Computed values

Na3BiO4 (Cmmm, #65), -0.8% equibiaxial strain in (001)
functional: PET-OMat-S (machine-learned potential)
energy relative to the unstrained cell: 0.696 meV/atom
mean in-plane stress, positive in tension: -1.006 GPa

Sn2TiS6, sheet
functional: HSE
calculated band gap: 1.4 eV

BiSbSe3 (Pnma, #62), -3% uniaxial deformation along [010]
functional: HSE06@PBE
calculated band gap: 1.1 eV

NbWV2O8 (Cmm2, #35), -2.4% equibiaxial strain in (100)
functional: GGA-PBE
density of states within about 0.4 eV of the Fermi level: 0.407 states/eV per atom
spin polarisation near the Fermi level: 5.77 %
largest spin moment on one atom: 1.147 μB

Bi4PO4I (C2/m, #12)
functional: PBE+D3
remark: doubtful: it includes the strain energy of another functional's geometry
formation energy: -0.8 eV per atom

L11 PtCu (R-3m), +2% uniaxial strain along [0001]
functional: PET-OMat-S (machine-learned potential)
volume: 14 Å³ per atom

Pb2ZrGeO6 (Amm2, #38), -3.6% equibiaxial strain in (100)
functional: GGA-PBE
energy relative to the unstrained cell: 11.84 meV/atom
mean in-plane stress, positive in tension: -4.116 GPa

Zn2SeTe (Pm, #6), -1.5% equibiaxial strain in (001)
functional: HSE06@PBE
calculated smallest direct gap: 1.894 eV
expt.: unstrained ZnSe0.5Te0.5 (alloy, F-43m): band gap = 2.3 eV

GaNi2Al (Fm-3m, #225)
functional: vdW-DF-cx
elastic constant C44: 112.7 GPa
Poisson's ratio (Hill average): 0.342

BiTaSe4 (Cm, #8), +2% biaxial strain in (100), no Poisson relaxation
functional: optB88-vdW
density of states within about 0.2 eV of the Fermi level: 0.340 states/eV per atom
energy relative to the unstrained cell: 7.153 meV/atom
mean in-plane stress, positive in tension: 1.971 GPa

Be3CdO4 (I-42m, #121)
functional: GGA-PBE
volume: 9 Å³ per atom

V2SbAsS6 (Cm, #8)
functional: LDA
magnetic moment: 0.4 μB per atom

SrBaRu2O6 (Fm-3m), at 8 GPa
functional: AM05
remark: doubtful
density of states within about 0.2 eV of the Fermi level: 0.708 states/eV per atom

MnCo3 (Pm-3m, #221)
functional: LAK
remark: not the ground state; doubtful: it includes the strain energy of another functional's geometry
energy relative to the Pmmm structure: 662.2 meV/atom

Pb2HfTiO6 (R3m)
functional: BLYP
hole mass (harmonic mean over directions): 0.798 m_e
energy relative to the Imm2 structure: 1.77 meV/atom

Bi4AsO4I (C2/m, #12), +0.75% uniaxial deformation along [100]
functional: PBEsol+D3(BJ)
volume: 19 Å³ per atom

Cd4S3Te (Amm2, #38), +2% equibiaxial strain in (010)
functional: PET-OMat-S (machine-learned potential)
volume: 29 Å³ per atom

Ga4P3F3 (C2)
functional: PBEsol+D3(BJ)
calculated smallest direct gap: 0.722 eV

VSe (Fm-3m), started as rocksalt
functional: PW91
remark: not the ground state; doubtful: it includes the strain energy of another functional's geometry
formation energy: -0.3 eV per atom

LiMnSeTe (Cm, #8)
functional: GGA-PBE
density of states within about 0.4 eV of the Fermi level: 0.235 states/eV per atom
largest spin moment on one atom: 4.303 μB

TaNbCN (Cm, #8), 75% unlike-species pairs, Cm ordering
functional: GGA-PBE
volume: 11 Å³ per atom

FePtNi6 (P4/mmm)
functional: BLYP
density of states within about 0.2 eV of the Fermi level: 1.183 states/eV per atom
spin polarisation near the Fermi level: -63.53 %
largest spin moment on one atom: 2.758 μB

Pb2SnSe2Te (I4mm, #107)
functional: GGA-PBEsol
volume: 30 Å³ per atom

B2 InTe
functional: GGA-PBE
volume: 29 Å³ per atom
expt.: InTe (Fm-3m): volume = 29.22 Å³/atom (diffraction)

MgZn3O4 (Cc)
functional: rigid-ion Morse (force field)
volume: 12 Å³ per atom

ZnSiF6 (P4/mmm, #123)
functional: rev-vdW-DF2
calculated band gap: 0.3 eV

Sn2SSe (Amm2, #38), external pressure of 1 GPa
functional: PBE0@PBE
calculated band gap: 1.3 eV

CuF2, 2D form
functional: HSEsol
largest spin moment on one atom: 0.805 μB

WSeTe, 2D form, uniaxial strain of +0.75% parallel to the shortest primitive vector
functional: LDA
energy relative to the unstrained cell: 0.601 meV/atom
uniaxial stress, positive in tension: 0.840 N/m

Pd3Ru (Pm-3m, #221)
functional: SevenNet-l3i5 (machine-learned potential)
volume: 15 Å³ per atom

Ga2AlNAs2 (P3m1, #156)
functional: GGA-PBEsol
density of states within about 0.2 eV of the Fermi level: 0.102 states/eV per atom
shear modulus (Hill average): 34.09 GPa
Young's modulus (Hill average): 89.96 GPa
elastic constant C11: 119.6 GPa
elastic constant C12: 68.28 GPa
elastic constant C13: 48.78 GPa

VNi3Si8 (Cmmm, #65)
functional: r²SCAN
formation energy: -0.2 eV per atom